Calculations on monoclinic Sn3Ge4SeTe6 (C2/m) with DFT-HSE06 yield a calculated electronic band gap of 0.44 eV. Calculations on HfZrO2Se2 (Pmm2) (at 2.5 GPa) with HSE06@PBE yield a calculated electronic band gap of 1.80 eV. Calculations on YBrClI (P-1) with RS-DDH yield a calculated electronic band gap of 4.23 eV. Calculations on monoclinic YGe2 (C2/m) with DFT-PBEsol yield a calculated electronic band gap of 0.00 eV. In the lab, YGe2 (Cc (tetragonal), I41/amd) shows a band gap of 0 eV (a metal, no gap). Calculations on tetragonal barium titanium sulfide (BaTiS3) (P4mm) with DFT-HSE06 yield a calculated electronic band gap of 0.42 eV. Experimentally, BaTiS3 (hexagonal, P63cm) has a band gap of 0.3 eV (approximate value). Calculations on orthorhombic Sn2MgO3 (Pmn2_1) ((001) biaxial strain, ε = +2%) with MVS yield a calculated electronic band gap of 1.65 eV. Calculations on rhombohedral MgHg2ZnS4 (R3m) with DFT-HSE06 yield a calculated electronic band gap of 1.63 eV. Calculations on tetragonal magnesium tantalate (MgTa2O6) (P4_2/mnm) with DFT-HSE06 yield a calculated electronic band gap of 4.46 eV. Experimentally, MgTa2O6 (P42/mnm) has a band gap of 4.28 eV (absorption edge in optical transmission). Calculations on tetragonal Ca6SnSiO2 (P4/mmm) ((110) biaxial strain, ε = +1.2%) with r2SCANh yield a calculated electronic band gap of 0.48 eV. With LC-ωPBE, we obtain for tetragonal SrAg2F8 (I422) a calculated electronic band gap of 9.42 eV. With DFT-HSE06, we obtain for orthorhombic Li2TlGaSe4 (Fmm2) a calculated electronic band gap of 1.59 eV. Calculations on triclinic C10H6Se2 (P-1) with M05-2X yield a calculated electronic band gap of 5.43 eV. With HISS, we obtain for trigonal Fe7Ni2 (P-3m1) ((0001) biaxial strain, ε = +1.2%) a calculated electronic band gap of 0.00 eV. With ωB97X, we obtain for monoclinic Ca3La3As2PS3 (Cm) a calculated electronic band gap of 5.52 eV. With DFT-r2SCAN, we obtain for In4Al2Sb3As3 (P-4m2) (on the lattice of In4Ga2Sb3As3) a calculated electronic band gap of 0.22 eV. Calculations on monoclinic CsAlS2 (C2/c) (in the unit cell of CsAlSe2) with RS-DDH yield a calculated electronic band gap of 5.22 eV.